DFT results

[HSE] Zr₄SnSe₁₀, Sc-for-Zr substitution (ScZr) (site 1 of 2) in a sheet, 12.5% Sc: calculated largest gap near E_F = 0.937 eV, calculated energy of the lowest unoccupied state relative to the highest occupied state = 0.000 eV
[r²SCAN+D3(BJ)] anticotunnite lithium oxide, P-for-O substitution (PO), 6.25% P: calculated largest gap near E_F = 4.227 eV, calculated energy of the lowest unoccupied state relative to the highest occupied state = 0.941 eV [measured: undoped Li2O (Fm-3m): band gap = 8.0 eV (single crystal)]
[HSE] triclinic SrMoN₃ in P1, Ta-for-Mo substitution (TaMo) (site 1 of 2), 1 in 6: calculated largest gap near E_F = 1.337 eV, calculated energy of the lowest unoccupied state relative to the highest occupied state = 1.337 eV, cell spin magnetic moment = 1 μB, largest local magnetic moment (spin contribution) = 0.219 μB
[HSE] monoclinic BaAgBiS₃ in P2₁/m, neutral Ba-on-Bi antisite (BaBi), 24-atom cell (remark: doubtful: a missing or small moment may come from starting with too little spin, or none): calculated largest gap near E_F = 2.050 eV, cell spin magnetic moment = 0.000 μB, largest local magnetic moment (spin contribution) = 0.000 μB
[HSE] orthorhombic Ti₃Pt₂NiGe₃ in Imm2, Al-for-Ge substitution (AlGe) (next to 2 Ni, 2 Pt and 6 Ti), 1 in 12: calculated largest gap near E_F = 0.882 eV, calculated energy of the lowest unoccupied state relative to the highest occupied state = 0.000 eV
[optB88-vdW] LiNbO3-type zinc metastannate in R3c: calculated largest gap near E_F = 1.417 eV, calculated energy of the lowest unoccupied state relative to the highest occupied state = 1.417 eV [measured: band gap = 3.4 eV]
[r²SCAN] rhombohedral LiScHf₂O₆ in R3, Cd-for-Li substitution (CdLi), 1 in 4: calculated largest gap near E_F = 4.913 eV, calculated energy of the lowest unoccupied state relative to the highest occupied state = 0.000 eV
[r²SCAN+rVV10] monoclinic lead selenate, neutral Pb vacancy (VPb), 24-atom cell: calculated largest gap near E_F = 3.103 eV, calculated energy of the lowest unoccupied state relative to the highest occupied state = 0.178 eV [measured: undoped PbSeO4 (P21/c): band gap = 4.3 eV (powder, diffuse reflectance)]
[DFT-LDA] monoclinic HfTiS₄ in P2₁/m, neutral S self-interstitial (Sᵢ), 36-atom cell: calculated largest gap near E_F = 0.348 eV, calculated energy of the lowest unoccupied state relative to the highest occupied state = 0.348 eV
[PBEsol+U] cubic LiTl₂FeF₆ in Fm3̄m, neutral F vacancy (VF), 40-atom cell: calculated largest gap near E_F = 2.169 eV, calculated energy of the lowest unoccupied state relative to the highest occupied state = 0.000 eV
[r²SCAN] Cd4ZnSe2Te3 in C2, Sb substituting for Te (site 3 of 3), 1 in 9 (remark: doubtful: the moment doesn't fit the electron count, so bands are partly filled on this k-mesh): calculated largest gap near E_F = 0.542 eV, calculated energy of the lowest unoccupied state relative to the highest occupied state = 0.000 eV
[GGA-PBEsol] orthorhombic Al₄PAsSb₂ in Amm2: calculated largest gap near E_F = 0.581 eV, calculated energy of the lowest unoccupied state relative to the highest occupied state = 0.581 eV
[SCAN+rVV10] La3CrAlS7 in P63, neutral S vacancy (site 3 of 3), 24-atom cell: calculated largest gap near E_F = 0.552 eV, calculated energy of the lowest unoccupied state relative to the highest occupied state = 0.552 eV
[GGA-PBEsol] gamma-magnesium orthogermanate, S-for-O substitution (SO), 1 in 32: calculated largest gap near E_F = 2.108 eV, calculated energy of the lowest unoccupied state relative to the highest occupied state = 2.108 eV [measured: Mg2GeO4 (spinel, Fd-3m): optical gap = 5.1 eV (film, spectroscopic ellipsometry)]
[HSE] tetragonal MgZn₄Se₅ in I4̄, neutral Se vacancy (VSe) (next to 4 Zn), 30-atom cell: calculated largest gap near E_F = 2.418 eV, calculated energy of the lowest unoccupied state relative to the highest occupied state = 2.418 eV
[evGW0@PBEsol] monoclinic Zn₂Ti₃O₈ in C2/m, Cd-for-Zn substitution (CdZn), 1 in 4: calculated largest gap near E_F = 4.920 eV, calculated energy of the lowest unoccupied state relative to the highest occupied state = 4.920 eV
[HSE] orthorhombic CsFeF₄ in Pbcm, Co-for-Fe substitution (CoFe), 12.5% Co (remark: not the ground state; doubtful): calculated largest gap near E_F = 3.370 eV
[r²SCAN] In2Si2O7 in C2/m, Ga substituting for In, 1 in 8: calculated largest gap near E_F = 3.676 eV, calculated energy of the lowest unoccupied state relative to the highest occupied state = 3.676 eV
[HISS] triclinic Cd₅Hg₂ZnS₈ in P1, neutral Hg-on-Cd antisite (HgCd) (site 3 of 5), 32-atom cell: calculated largest gap near E_F = 2.091 eV, calculated energy of the lowest unoccupied state relative to the highest occupied state = 2.091 eV
[HSE] Al13Ge2P10Sb5 in P1, close pair: calculated largest gap near E_F = 0.732 eV, calculated energy of the lowest unoccupied state relative to the highest occupied state = 0.576 eV
[WC] cubic potassium tantalate, Cs-for-K substitution (CsK), 25% Cs: calculated largest gap near E_F = 2.027 eV, calculated energy of the lowest unoccupied state relative to the highest occupied state = 2.027 eV [measured: undoped KTaO3 (perovskite, Pm-3m): band gap = 3.5 eV]
[r²SCAN] monoclinic Cs₂Li₃Br₅ in C2/m, S-for-Br substitution (SBr) (4-fold site), 1 in 15: calculated largest gap near E_F = 3.155 eV, calculated energy of the lowest unoccupied state relative to the highest occupied state = 1.363 eV
[GGA-PBEsol] rhombohedral Ce₂SeF₄ in R3̄m: calculated largest gap near E_F = 1.898 eV, calculated energy of the lowest unoccupied state relative to the highest occupied state = 0.000 eV
[r²SCAN+D4] RbCuO in I4/mmm: calculated largest gap near E_F = 1.511 eV, calculated energy of the lowest unoccupied state relative to the highest occupied state = 1.511 eV